[r²SCAN+rVV10] Mn(NH2)2 (C2/c): largest site-resolved magnetic moment = 3.75 μ_B, saturation magnetic polarisation J_s = 0.00 T, energy of the lowest non-ferromagnetic order relative to the ferromagnetic state = -275.3 meV per magnetic atom
[r2SCAN] ScTaFe4 (F-43m): magnetic moment = 1.22 μ_B/atom
[r²SCAN+U] MgV2O4 (I-4): cell volume per atom = 13.9 A^3/atom [experiment: MgV2O4 (Fd-3m): volume = 10.66 Å³/atom (diffraction)]
[PBE] HfNbSnB (P63mc, no. 186): crystal density = 9.48 g cm⁻³, formation energy with respect to competing phases = 47 meV atom⁻¹, atomisation energy per atom = 6.24 eV per atom, DOS at E_F = 0.38 per eV per atom
[PBEsol+DMFT at 600 K] BaSrVO4 (P4/nmm, no. 129), double counting: following, kelvin: 600: percentage of magnetic-ion-derived states at the poorer edge of the DMFT gap E_g, reported as 0 if E_g is zero or set by a wide band = 0.0 %
[PBEsol+DMFT at 600 K with a fixed double counting] ZrVAs (Pnma, no. 62), double counting: fixed, kelvin: 600: percentage of magnetic-ion-derived states at the poorer edge of the DMFT gap E_g, reported as 0 if E_g is zero or set by a wide band = 0.0 %
[r²SCAN+rVV10] AcCuCl4 (I41/a): lowest optical phonon frequency at Γ = 52 1/cm, highest Γ-point phonon frequency without LO–TO splitting = 268 1/cm
[r2SCAN] LuNiAs (P63/mmc): formation energy from the elements = -1.10 eV per atom